According to PET-OMAD-S (machine-learned potential), PbHg2SeTe2 in Cm has a volume of 35.1 Å³ per atom.
At the r2SCAN+SOC level, HfScIr2 in P42/mmc (+3.6% [100] uniaxial strain) shows a volume of 17.1 Å³ per atom.
At the MACE-MPA-0 (machine-learned potential) level, Lu2Cu2SrPbS6 in Amm2 shows a volume of 21.2 Å³ per atom.
According to WC, Cu2ZnGeSTe3 in Amm2 (at 1.5 GPa) has a volume of 24.6 Å³ per atom.
At the GGA-PBEsol level, Cd3BeS2Te2 in Pm shows a volume of 26.2 Å³ per atom.
According to MACE-MPA-0 (machine-learned potential), Mn2CoGe in P4/mmm (biaxially strained by -3% in the (001) plane) has a volume of 11.8 Å³ per atom.
At the GGA-PBEsol level, LaCu3O4 in Pm-3n (at 12 GPa) shows a volume of 10.9 Å³ per atom.
According to r²SCAN, Mg2Sc6O in Fm-3m has a volume of 20.9 Å³ per atom.
According to GGA-PBEsol, LaPt3B in P4mm has a volume of 16.4 Å³ per atom.
At the r²SCAN level, Zr4TaN4 in I4/m shows a volume of 13.0 Å³ per atom.
At the GGA-PBEsol level, Li3Bi in P63/mmc shows a volume of 20.6 Å³ per atom.
According to r²SCAN, HfV2C2 in R-3m (+3% uniaxial strain along [11-20]) has a volume of 11.8 Å³ per atom.
According to r2SCAN+D3(BJ), OsF6 in P-31m has a volume of 13.3 Å³ per atom. As measured, OsF6 (Pnma) has a volume of 14.16 Å³/atom (diffraction).
According to r²SCAN, Cu2MnI4 in Fmm2 has a volume of 32.2 Å³ per atom.
At the HSE06+D3(BJ) level, C6H8N2O2 in P21/c (biaxially strained by +2.4% in the (001) plane) shows a volume of 8.9 Å³ per atom. Experimentally, unstrained C6H8N2O2 (P21/c) has a volume of 9.31 Å³/atom (293 K, diffraction).
At the r²SCAN level, VMnFeGa in F-43m (+2.4% [111] uniaxial strain) (remark: doubtful) shows a volume of 13.5 Å³ per atom.
According to r²SCAN, TaRh in P21/m has a volume of 15.8 Å³ per atom.
At the GGA-PBEsol level, Bi2S3 in Pccn (biaxially strained by +2.4% in the (001) plane) shows a volume of 28.3 Å³ per atom. Experimentally, unstrained Bi2S3 (Pnma) has a volume of 24.91 Å³/atom (diffraction).
According to GGA-PBEsol, Cs2InI5 in P4/mmm has a volume of 48.9 Å³ per atom.
At the MACE-MPA-0 (machine-learned potential) level, KLaTi2O6 in Amm2 shows a volume of 12.3 Å³ per atom.
At the GGA-PBEsol level, La4CuAg2Ga in R-3m shows a volume of 25.4 Å³ per atom.
At the GGA-PBEsol level, LiScInAl in Pmmm shows a volume of 18.9 Å³ per atom.
At the MACE-MPA-0 (machine-learned potential) level, Ba2Sc2O5 in C2/m shows a volume of 17.2 Å³ per atom.
According to r2SCAN+SOC, Y2IrPd3 in R-3m (at 8 GPa) has a volume of 17.5 Å³ per atom.
At the PET-OMat-S (machine-learned potential) level, CeIr3 in R-3m (-0.8% [11-20] uniaxial strain) shows a volume of 18.0 Å³ per atom. In experiments on unstrained CeIr3 (R-3m), the volume is 17.65 Å³/atom (diffraction).
At the PET-MAD-S 1.6 (machine-learned potential) level, CoVO4 in Cmmm (biaxially strained by +1% in the (100) plane) shows a volume of 9.2 Å³ per atom.
According to r²SCAN, NbP in I41md has a volume of 15.9 Å³ per atom.
According to GGA-PBEsol, Co4PtNi3 in C2/m has a volume of 11.1 Å³ per atom.
At the r²SCAN level, SnZn3Se4 in I4/mmm shows a volume of 20.8 Å³ per atom.
At the r²SCAN level, Nb3Co2Rh in Cm (pressurized to 6 GPa) shows a volume of 14.2 Å³ per atom.
According to LDA, Te3Se4 in C2/m has a volume of 29.0 Å³ per atom.
According to r²SCAN, Ti2V2C3 in R3m (biaxially strained by +1% in the (0001) plane) has a volume of 10.8 Å³ per atom.